Relaxed structures from a DFT study of Ni on Ge's site in Ge (Fd-3m); neutral

They can include metastable forms, forms that only their symmetry keeps from distorting, and reference structures, such as a clean host or a free molecule. Many lattices were held, and may come from another functional.

A supercell with the defect (63 Ge and 1 Ni atoms), relaxed in r2SCAN:
64
Lattice="0 0 11.3609 0 -11.3609 0 11.3609 0 0" pbc="T T T"
Ge 6.39 -10.652 0.708
Ni 0.71 -10.65 0.707
Ge 3.524 -7.837 0.699
Ge 9.256 -7.837 0.717
Ge 0.71 -4.971 0.708
Ge 6.391 -4.971 0.708
Ge 3.523 -2.105 0.718
Ge 9.258 -2.104 0.697
Ge 10.751 -9.33 2.027
Ge 2.03 -0.608 2.026
Ge 4.96 -9.234 2.126
Ge 2.127 -6.401 2.126
Ge 7.818 -6.397 2.13
Ge 4.964 -3.544 2.129
Ge 10.654 -3.54 2.124
Ge 7.821 -0.709 2.125
Ge 3.524 -10.661 3.522
Ge 9.257 -10.642 3.521
Ge 0.7 -7.837 3.522
Ge 6.391 -7.814 3.545
Ge 3.548 -4.971 3.546
Ge 9.234 -4.97 3.545
Ge 0.721 -2.104 3.52
Ge 6.39 -2.128 3.545
Ge 2.127 -9.234 4.958
Ge 7.818 -9.23 4.961
Ge 4.969 -6.393 4.967
Ge 10.65 -6.397 4.962
Ge 2.132 -3.544 4.961
Ge 7.812 -3.55 4.966
Ge 4.964 -0.712 4.962
Ge 10.654 -0.708 4.957
Ge 0.71 -10.652 6.388
Ge 6.391 -10.651 6.389
Ge 3.548 -7.814 6.389
Ge 9.233 -7.814 6.388
Ge 0.711 -4.97 6.389
Ge 6.39 -4.971 6.388
Ge 3.548 -2.128 6.388
Ge 9.234 -2.129 6.387
Ge 4.963 -9.231 7.816
Ge 10.653 -9.234 7.818
Ge 2.132 -6.398 7.815
Ge 7.812 -6.393 7.81
Ge 4.969 -3.55 7.809
Ge 10.649 -3.545 7.815
Ge 2.127 -0.709 7.819
Ge 7.818 -0.713 7.815
Ge 6.39 -7.814 9.231
Ge 3.548 -4.971 9.231
Ge 9.233 -4.971 9.231
Ge 6.39 -2.129 9.231
Ge 9.257 -10.662 9.254
Ge 3.523 -10.643 9.255
Ge 0.72 -7.838 9.254
Ge 0.699 -2.105 9.255
Ge 4.964 -6.397 10.648
Ge 7.818 -3.544 10.646
Ge 2.03 -9.331 10.748
Ge 7.821 -9.235 10.651
Ge 10.654 -6.402 10.651
Ge 2.127 -3.541 10.651
Ge 4.96 -0.709 10.651
Ge 10.751 -0.609 10.748

A supercell with the defect (215 Ge and 1 Ni atoms), relaxed in r2SCAN:
216
Lattice="0 0 17.0413 0 -17.0413 0 17.0413 0 0" pbc="T T T"
Ge 6.38 -16.339 0.702
Ge 12.083 -16.328 0.713
Ge 3.49 -13.553 0.708
Ge 9.233 -13.496 0.711
Ge 0.707 -10.663 0.713
Ge 6.373 -10.671 0.714
Ge 12.063 -10.643 0.718
Ge 3.549 -7.812 0.707
Ge 9.228 -7.808 0.715
Ge 14.916 -7.812 0.71
Ge 0.718 -4.96 0.702
Ge 6.392 -4.972 0.703
Ge 12.091 -4.953 0.714
Ge 3.547 -2.128 0.709
Ge 9.233 -2.129 0.707
Ge 14.973 -2.071 0.706
Ni 0.658 -16.281 0.761
Ge 14.91 -13.49 0.768
Ge 2.044 -0.626 1.931
Ge 16.396 -14.973 2.067
Ge 4.961 -14.915 2.127
Ge 10.658 -14.908 2.134
Ge 2.108 -12.099 2.138
Ge 7.808 -12.074 2.129
Ge 13.476 -12.056 2.139
Ge 4.961 -9.237 2.128
Ge 10.643 -9.223 2.131
Ge 16.328 -9.236 2.133
Ge 2.127 -6.388 2.126
Ge 7.807 -6.387 2.126
Ge 13.494 -6.388 2.129
Ge 4.974 -3.554 2.123
Ge 10.657 -3.541 2.128
Ge 16.335 -3.541 2.127
Ge 7.809 -0.706 2.125
Ge 13.52 -0.689 2.137
Ge 3.49 -16.333 3.488
Ge 9.233 -16.33 3.545
Ge 6.387 -13.492 3.549
Ge 3.54 -10.663 3.543
Ge 0.71 -7.812 3.545
Ge 6.386 -7.81 3.546
Ge 3.548 -4.964 3.54
Ge 9.231 -4.965 3.545
Ge 14.913 -4.967 3.548
Ge 0.713 -2.071 3.49
Ge 6.384 -2.127 3.54
Ge 12.083 -2.12 3.544
Ge 14.91 -16.273 3.551
Ge 0.651 -13.488 3.553
Ge 12.067 -13.482 3.559
Ge 9.226 -10.648 3.551
Ge 14.903 -10.646 3.559
Ge 12.068 -7.806 3.552
Ge 2.107 -14.904 4.942
Ge 2.129 -3.52 4.939
Ge 4.938 -0.709 4.937
Ge 16.323 -0.689 4.943
Ge 7.808 -14.912 4.967
Ge 13.477 -14.902 4.985
Ge 4.963 -12.075 4.966
Ge 10.642 -12.067 4.974
Ge 16.322 -12.055 4.987
Ge 2.123 -9.237 4.968
Ge 7.804 -9.229 4.969
Ge 13.487 -9.222 4.974
Ge 4.966 -6.389 4.967
Ge 10.649 -6.384 4.969
Ge 16.332 -6.389 4.967
Ge 7.809 -3.545 4.966
Ge 13.495 -3.543 4.966
Ge 10.657 -0.703 4.968
Ge 0.707 -16.329 6.378
Ge 6.373 -16.327 6.37
Ge 12.063 -16.324 6.398
Ge 3.54 -13.498 6.378
Ge 9.226 -13.49 6.394
Ge 14.903 -13.483 6.395
Ge 6.384 -10.652 6.389
Ge 0.703 -10.643 6.399
Ge 12.07 -10.65 6.392
Ge 3.545 -7.813 6.383
Ge 9.23 -7.81 6.389
Ge 14.91 -7.806 6.393
Ge 0.705 -4.954 6.371
Ge 6.39 -4.969 6.384
Ge 12.072 -4.965 6.389
Ge 3.544 -2.124 6.381
Ge 9.233 -2.125 6.383
Ge 14.917 -2.121 6.379
Ge 4.961 -14.913 7.804
Ge 10.643 -14.91 7.818
Ge 16.328 -14.908 7.805
Ge 2.123 -12.074 7.805
Ge 7.804 -12.072 7.813
Ge 13.487 -12.067 7.82
Ge 4.965 -9.232 7.81
Ge 10.65 -9.23 7.812
Ge 16.331 -9.223 7.818
Ge 2.131 -6.385 7.801
Ge 7.809 -6.389 7.809
Ge 13.493 -6.384 7.813
Ge 4.969 -3.549 7.803
Ge 10.651 -3.546 7.809
Ge 16.333 -3.541 7.805
Ge 2.124 -0.704 7.805
Ge 7.805 -0.711 7.801
Ge 13.493 -0.703 7.805
Ge 3.549 -16.334 9.229
Ge 9.228 -16.326 9.234
Ge 14.916 -16.331 9.229
Ge 0.71 -13.496 9.229
Ge 6.386 -13.495 9.231
Ge 12.068 -13.49 9.236
Ge 3.545 -10.658 9.228
Ge 9.23 -10.652 9.232
Ge 14.91 -10.648 9.235
Ge 0.705 -7.807 9.234
Ge 6.389 -7.813 9.229
Ge 12.072 -7.81 9.232
Ge 3.55 -4.971 9.223
Ge 9.233 -4.969 9.229
Ge 14.916 -4.966 9.231
Ge 0.713 -2.129 9.229
Ge 6.392 -2.13 9.223
Ge 12.078 -2.125 9.228
Ge 4.97 -6.392 10.649
Ge 2.133 -3.552 10.646
Ge 7.812 -3.55 10.649
Ge 4.973 -0.712 10.646
Ge 2.127 -14.915 10.653
Ge 7.807 -14.915 10.654
Ge 13.494 -14.912 10.653
Ge 4.965 -12.075 10.653
Ge 10.648 -12.072 10.658
Ge 16.332 -12.074 10.653
Ge 2.131 -9.24 10.657
Ge 7.809 -9.232 10.652
Ge 13.493 -9.229 10.657
Ge 10.652 -6.39 10.652
Ge 16.336 -6.387 10.655
Ge 13.494 -3.546 10.652
Ge 10.66 -0.711 10.657
Ge 16.336 -0.706 10.653
Ge 0.718 -16.339 12.082
Ge 6.392 -16.338 12.07
Ge 12.091 -16.327 12.088
Ge 3.548 -13.501 12.078
Ge 9.231 -13.496 12.076
Ge 14.913 -13.493 12.074
Ge 0.705 -10.67 12.088
Ge 6.389 -10.658 12.072
Ge 12.072 -10.652 12.076
Ge 3.55 -7.818 12.07
Ge 9.232 -7.813 12.073
Ge 14.915 -7.81 12.075
Ge 0.717 -4.972 12.069
Ge 6.393 -4.973 12.068
Ge 12.077 -4.969 12.072
Ge 3.557 -2.137 12.06
Ge 9.238 -2.13 12.069
Ge 14.921 -2.128 12.076
Ge 4.974 -14.919 13.488
Ge 10.657 -14.913 13.501
Ge 16.335 -14.914 13.501
Ge 2.129 -12.103 13.522
Ge 7.809 -12.075 13.496
Ge 13.495 -12.075 13.498
Ge 4.969 -9.238 13.492
Ge 10.651 -9.232 13.496
Ge 16.333 -9.236 13.501
Ge 2.133 -6.395 13.489
Ge 7.812 -6.392 13.491
Ge 13.495 -6.389 13.496
Ge 4.973 -3.554 13.487
Ge 16.339 -3.554 13.487
Ge 10.658 -3.549 13.492
Ge 2.146 -0.726 13.489
Ge 7.815 -0.712 13.489
Ge 13.523 -0.71 13.522
Ge 3.547 -16.332 14.914
Ge 9.233 -16.334 14.912
Ge 6.384 -13.502 14.914
Ge 12.083 -13.497 14.921
Ge 3.544 -10.66 14.918
Ge 9.233 -10.658 14.916
Ge 14.916 -10.662 14.921
Ge 0.713 -7.812 14.912
Ge 6.392 -7.818 14.912
Ge 12.078 -7.813 14.916
Ge 3.557 -4.981 14.904
Ge 9.238 -4.972 14.911
Ge 14.921 -4.965 14.913
Ge 0.712 -2.129 14.912
Ge 6.401 -2.137 14.904
Ge 12.08 -2.124 14.917
Ge 14.973 -16.335 14.97
Ge 0.713 -13.551 14.971
Ge 7.809 -14.916 16.336
Ge 4.938 -12.104 16.332
Ge 10.657 -12.073 16.339
Ge 2.124 -9.236 16.338
Ge 7.805 -9.24 16.33
Ge 13.493 -9.236 16.338
Ge 4.973 -6.395 16.329
Ge 10.66 -6.384 16.33
Ge 16.336 -6.388 16.335
Ge 2.146 -3.552 16.315
Ge 7.815 -3.552 16.329
Ge 13.523 -3.52 16.331
Ge 4.971 -0.726 16.315
Ge 10.657 -0.704 16.338
Ge 2.044 -15.11 16.416
Ge 13.519 -14.904 16.353
Ge 16.323 -12.098 16.353
Ge 16.531 -0.627 16.415

A supercell with the defect (63 Ge and 1 Ni atoms), relaxed in HSE06 with r2SCAN's correction to the forces for the k-mesh:
64
Lattice="0 0 11.3504 0 -11.3504 0 11.3504 0 0" pbc="T T T"
Ni 0.71 -10.642 0.709
Ge 6.385 -10.642 0.709
Ge 3.524 -7.828 0.704
Ge 9.247 -7.828 0.713
Ge 0.71 -4.967 0.709
Ge 6.385 -4.967 0.709
Ge 3.524 -2.105 0.713
Ge 9.247 -2.105 0.704
Ge 10.73 -9.311 2.039
Ge 2.038 -0.619 2.039
Ge 4.957 -9.223 2.127
Ge 2.125 -6.391 2.127
Ge 7.809 -6.39 2.132
Ge 4.958 -3.539 2.132
Ge 10.642 -3.539 2.127
Ge 7.81 -0.706 2.127
Ge 3.524 -10.647 3.522
Ge 9.247 -10.637 3.522
Ge 0.705 -7.828 3.522
Ge 6.385 -7.806 3.544
Ge 3.546 -4.967 3.544
Ge 9.225 -4.967 3.544
Ge 0.715 -2.105 3.522
Ge 6.385 -2.127 3.544
Ge 2.125 -9.223 4.959
Ge 7.809 -9.218 4.96
Ge 4.964 -6.384 4.966
Ge 10.637 -6.39 4.96
Ge 2.13 -3.539 4.96
Ge 7.803 -3.546 4.966
Ge 4.958 -0.711 4.96
Ge 10.642 -0.706 4.959
Ge 0.71 -10.642 6.384
Ge 6.385 -10.642 6.384
Ge 3.546 -7.806 6.384
Ge 9.225 -7.806 6.384
Ge 0.71 -4.967 6.384
Ge 6.385 -4.967 6.384
Ge 3.546 -2.127 6.384
Ge 9.225 -2.127 6.384
Ge 4.958 -9.218 7.811
Ge 10.642 -9.223 7.812
Ge 2.13 -6.39 7.811
Ge 7.803 -6.384 7.805
Ge 4.964 -3.546 7.805
Ge 10.637 -3.539 7.811
Ge 2.125 -0.706 7.812
Ge 7.809 -0.711 7.811
Ge 3.524 -10.637 9.246
Ge 9.247 -10.647 9.246
Ge 0.715 -7.828 9.246
Ge 6.385 -7.806 9.223
Ge 3.546 -4.967 9.223
Ge 9.225 -4.967 9.223
Ge 0.705 -2.105 9.246
Ge 6.385 -2.127 9.223
Ge 7.81 -9.223 10.644
Ge 4.958 -6.39 10.639
Ge 10.642 -6.391 10.644
Ge 2.125 -3.539 10.644
Ge 7.809 -3.539 10.639
Ge 4.957 -0.706 10.644
Ge 2.038 -9.311 10.732
Ge 10.73 -0.619 10.732

A supercell with the defect (63 Ge and 1 Ni atoms), relaxed in PBEsol with r2SCAN's correction to the forces for the k-mesh:
64
Lattice="0 0 11.4023 0 -11.4023 0 11.4023 0 0" pbc="T T T"
Ni 0.714 -10.691 0.712
Ge 6.415 -10.691 0.712
Ge 3.534 -7.87 0.696
Ge 9.295 -7.87 0.728
Ge 0.714 -4.989 0.712
Ge 6.415 -4.989 0.712
Ge 3.534 -2.109 0.728
Ge 9.295 -2.109 0.696
Ge 10.804 -9.378 2.024
Ge 2.022 -0.597 2.024
Ge 4.974 -9.267 2.135
Ge 2.134 -6.427 2.135
Ge 7.845 -6.419 2.14
Ge 4.981 -3.556 2.14
Ge 10.692 -3.549 2.135
Ge 7.852 -0.708 2.135
Ge 3.534 -10.706 3.533
Ge 9.295 -10.675 3.533
Ge 0.698 -7.87 3.533
Ge 0.729 -2.109 3.533
Ge 6.414 -7.843 3.559
Ge 3.561 -4.99 3.559
Ge 9.268 -4.989 3.559
Ge 6.415 -2.136 3.559
Ge 2.134 -9.267 4.976
Ge 7.845 -9.262 4.983
Ge 4.986 -6.415 4.988
Ge 10.688 -6.419 4.983
Ge 2.138 -3.556 4.983
Ge 7.84 -3.561 4.988
Ge 4.981 -0.713 4.983
Ge 10.692 -0.708 4.976
Ge 0.714 -10.691 6.413
Ge 6.415 -10.691 6.413
Ge 3.561 -7.843 6.412
Ge 9.268 -7.843 6.413
Ge 0.714 -4.989 6.413
Ge 6.415 -4.989 6.413
Ge 3.561 -2.136 6.413
Ge 9.268 -2.136 6.412
Ge 4.981 -9.262 7.847
Ge 2.138 -6.419 7.847
Ge 7.84 -6.415 7.842
Ge 4.986 -3.561 7.842
Ge 10.688 -3.556 7.847
Ge 7.845 -0.713 7.847
Ge 10.692 -9.267 7.854
Ge 2.134 -0.708 7.854
Ge 3.534 -10.675 9.293
Ge 9.295 -10.706 9.293
Ge 0.729 -7.87 9.293
Ge 6.415 -7.843 9.267
Ge 3.561 -4.989 9.267
Ge 9.268 -4.99 9.267
Ge 0.698 -2.109 9.293
Ge 6.414 -2.136 9.267
Ge 7.852 -9.267 10.694
Ge 4.981 -6.419 10.689
Ge 10.692 -6.427 10.694
Ge 7.845 -3.556 10.689
Ge 2.134 -3.549 10.694
Ge 4.974 -0.708 10.694
Ge 2.022 -9.378 10.805
Ge 10.804 -0.597 10.805
